When Rh3Ru4 (space group P63/m) is calculated with MS-B86bl, the mean density of states in a window of roughly ±0.4 eV centred on EF is 0.992 states/eV per atom.
We ran r²SCAN-L on C2VW (space group Imm2) (remark: doubtful: it includes the strain energy of another functional's geometry) and found that its alloy formation enthalpy from the P-6m2 parent compounds VC and WC is 25.45 meV atom⁻¹.
When the (100) Br2Cl4Cs2Te surface (space group I4/mmm) (slab thickness = 3.8 Å) is calculated with DFT-HSE06, the mean nearest-neighbour distance is 2.802 Å, the geometric slab thickness excluding atomic radii is 3.526 Å and the minimum atomic pair distance r_min is 2.552 Å.
When BaBi2Mn2 (space group I4/mmm) is calculated with HSEsol (remark: not the ground state), the mean density of states in a window of roughly ±0.2 eV centred on EF is 0.312 states/eV per atom, the spin polarization ratio near the Fermi energy is -17.89 % and the max. atomic spin moment ms is 4.501 μB. Experimentally, it has an ordered moment of 3.83 μB (ThCr2Si2-type, single crystal, for Mn, 4 K, single-crystal neutron diffraction).
We ran BLYP on the neutral O vacancy (4-fold site) in AuLaO3 (space group P21/m) (30-atom supercell, referenced to the pure elements) (remark: doubtful: it includes the strain energy of another functional's geometry) and found that its defect formation energy is 2.12 eV.
We ran DFT-HSE06 on Sr3Mg2Zn7 (space group C2/m) and found that its mean density of states in a window of roughly ±0.4 eV centred on EF is 0.428 states/eV per atom.
When a S-on-Te substitution in FNa3Te (space group Pm-3m) (1/8 substitution) is calculated with PBEsol+D3 (remark: doubtful: it includes the strain energy of another functional's geometry), the ΔE_sub is -0.34 eV.
We ran DFT-r2SCAN on CoH6Rb3 (space group Fm-3m) and found that its V/N is 15.3 Å³ per atom.
When the (110) surface of Ti3Cu (space group P4/mmm) (6.1 Å film) is calculated with DFT-HSE06, the E_vac − EF is 3.89 eV.
When a Sn-on-Sb substitution in SbSr4Te3 (space group Pm-3m) (1/4 substitution) is calculated with DFT-r2SCAN, the lattice parameter a is 6.719 Å, the average distance from the impurity site to the 6 nearest atoms is 3.501 Å and the relative change in volume per atom is 0.329 %.
When CoFe2NiSn4Zr4 (space group P4) is calculated with PET-OMat-S (machine-learned potential), the B0 is 112 GPa.
We ran r²SCAN+rVV10+SOC on a nanosheet of S3Sb2 (space group P21/c) (2 monolayers) and found that its calculated lowest direct bandgap is 2.177 eV. Experimentally, bulk S3Sb2 (Pnma) has a smallest direct gap of 1.72 eV (single crystal, optical absorption).
We ran DFT-PBEsol on NiPdIr4Si4 (space group C2/m) and found that its V/N is 13.8 Å³ per atom.
We ran r²SCAN+D3(BJ)-ATM+SOC on an Au-on-Ag substitution (14-fold site) in Ag3La4Pd (space group P4/mmm) (1/12 substitution) (remark: doubtful: it includes the strain energy of another functional's geometry) and found that its ΔE_sub is -1.27 eV.
When an As-on-Sb substitution in CSbTi6 (space group R-3) (1/4 substitution) is calculated with SevenNet-0 (machine-learned potential), the ΔE_sub is -0.39 eV.
We ran DFT-r2SCAN on the (11-20) Cd2Hg3S2Te3 surface (space group R3m) (slab thickness = 8.8 Å) and found that its γ_surf is 0.15 J/m^2.